When Cs2MgCl4 (I4/mmm) is calculated with PBEsol, the volume is 31 Å³ per atom. When Cs2MgCl4 (Pnma) is measured, the volume is 34.72 Å³/atom (diffraction). When Sr4Pb4SiGe3 (Pm) is calculated with PBEsol, the volume is 28 Å³ per atom. When FeCoGa (I4mm) is calculated with r²SCAN (remark: doubtful), the volume is 12 Å³ per atom. We ran SevenNet-l3i5 (machine-learned potential) on Ti7Ni3 (P63mc) and found that its volume is 15 Å³ per atom. When CaV2O6 (C2/c) is calculated with PBEsol, the volume is 16 Å³ per atom. We ran PBEsol on Mn4Fe2Pd2CoNi3 (I4mm) and found that its volume is 12 Å³ per atom. We ran r²SCAN on CaCu2GeS4 (I-42m) and found that its volume is 20 Å³ per atom. When MoIr6Ga (P4/mmm) is calculated with r2SCAN+D3(BJ), the volume is 14 Å³ per atom. When In2AlF6 (C2/m) is calculated with PET-MAD-S 1.6 (machine-learned potential), the volume is 14 Å³ per atom. When Mg3S2Se (Cm) is calculated with PBEsol, the volume is 24 Å³ per atom. We ran HSE12s on AlB2PAs2 (Imm2) and found that its volume is 16 Å³ per atom. When Hf2Ni4ZnAl (P-3m1) is calculated with PET-OMat-S (machine-learned potential), the volume is 14 Å³ per atom. When Sc2Ni6Si (C2/m) is calculated with SevenNet-l3i5 (machine-learned potential), the volume is 13 Å³ per atom. When K2FeRuO6 (R-3m) is calculated with PBEsol, the volume is 11 Å³ per atom. We ran SevenNet-l3i5 (machine-learned potential) on Ta5WCo4 (P4/mmm) and found that its volume is 15 Å³ per atom. We ran HSE06 on ZnSb2 (P43212) and found that its volume is 32 Å³ per atom. When ZrCuGa (F-43m) is calculated with r2SCAN+rVV10, the volume is 17 Å³ per atom. We ran HSE06 on Al5NP4 (I-4) and found that its volume is 18 Å³ per atom. When CaGa4 (Fmmm) is calculated with PET-MAD-S 1.6 (machine-learned potential), the volume is 20 Å³ per atom. We ran PBEsol on Hf2S (P-3m1) and found that its volume is 19 Å³ per atom. We ran HSE06 on AgZn2GaS4 (I-42m) and found that its volume is 21 Å³ per atom. When PbHfO3 (P21/m) is calculated with HSE06, the volume is 15 Å³ per atom. Measurements on PbHfO3 (Pbam) find a volume of 13.97 Å³/atom (diffraction). We ran rev-vdW-DF2 on Hf6P3SeS5 (Cm) and found that its volume is 20 Å³ per atom. We ran r²SCAN on NaCdSbS3 (C2/c) and found that its volume is 24 Å³ per atom. We ran PBEsol on HNiOCl (R3m) and found that its volume is 13 Å³ per atom. We ran PBEsol on CoNi2Al2 (I4/mmm) and found that its volume is 11 Å³ per atom. When Ba2SiSe3S (P21) is calculated with HSE06, the volume is 30 Å³ per atom. When Zn5SSe2Te2 (I-4m2) is calculated with r²SCAN, the volume is 24 Å³ per atom. We ran MS1 on BaSrZn2O4 (Amm2) and found that its volume is 15 Å³ per atom. We ran r²SCAN on HfTi3N (Amm2) and found that its volume is 16 Å³ per atom. When Pd3AgCuAu3In4 (P3m1) is calculated with SevenNet-0 (machine-learned potential), the volume is 18 Å³ per atom. When Sc4Zn (I4/mmm) is calculated with r²SCAN, the volume is 23 Å³ per atom.